Calculated properties

Q: What does PBE give for a (101) slab of tetragonal BaFe2As2 (I4/mmm) (7.6 Å film) (remark: doubtful)?
A: The mean nearest-neighbour (NN) spacing is 2.485 Å, the z_max − z_min of the slab's atomic positions is 5.709 Å and the shortest nearest-neighbor distance is 2.250 Å.

Task: estimate the r²SCAN result for BaSrNb2O6 (Fm-3m).
Answer: electronic DOS in a window of about ±0.4 eV centered on the Fermi energy 0.239 states/eV per atom

Task: estimate the PBEsol result for FeSe (P63/mmc).
Answer: atomic volume 14.6 Å^3/atom
When it is measured, the volume is 17.02 Å³/atom (diffraction).

Q: What does MACE-MPA-0+D3(BJ) (machine-learned potential) give for a neutral Se vacancy (site 4 of 4) in MoSSe (P3m1) (36-atom cell, from the pure elements)?
A: The formation energy is 2.67 eV.

Q: What does HSE06@PBE give for a (11-20) slab of InAlO3 (R3m) (11.4 Å film)?
A: The CBM depth below vacuum is 4.40 eV.

Q: What does MACE-MPA-0 (machine-learned potential) give for a (11-20) slab of O3-KCrS2 (3.6 Å film)?
A: The E_surf is 0.27 J m-2.

Q: What does revTPSS give for a (001) slab of B1 KF (21.2 Å film)?
A: The valence band maximum below the vacuum level is 6.03 eV.
In experiments on KF (Fm-3m), the ionisation energy is 10.44 eV (photoelectric threshold).

Task: estimate the PBE result for a neutral missing yttrium atom in YSc2InN4 (R3m) (32-atom cell).
Answer: calculated max. energy gap near EF 1.068 eV and calculated E_gap (HOMO-LUMO) 0.000 eV

Task: estimate the PBEsol result for a palladium substitutional on nickel (site 1 of 3) in PtNi3 (R-3m) (4.17% Pd).
Answer: cell parameter a 2.606 Å, length of lattice vector c 49.05 Å, average distance from the dopant site to its 12 nearest neighbors 2.560 Å and atomic volume change ΔΩ/Ω0 1.015 %

Task: estimate the PBE result for the (010) surface of NbTaSi2 (Amm2) (6.5 Å film).
Answer: mean nearest-neighbour (NN) spacing 2.584 Å, z_max − z_min of the slab's atomic positions 4.740 Å and shortest nearest-neighbor distance 2.566 Å

Q: What does LDA give for a carbon substitutional on nitrogen in rock salt ZrN (Fm-3m) (1 in 16)?
A: The electronic DOS in a window of about ±0.4 eV centered on the Fermi energy is 0.309 states/eV per atom.

Task: estimate the PBE result for neutral hydrogen in an interstitial position in low cristobalite (SiO2) (24-atom cell, Si-rich).
Answer: formation energy 2.48 eV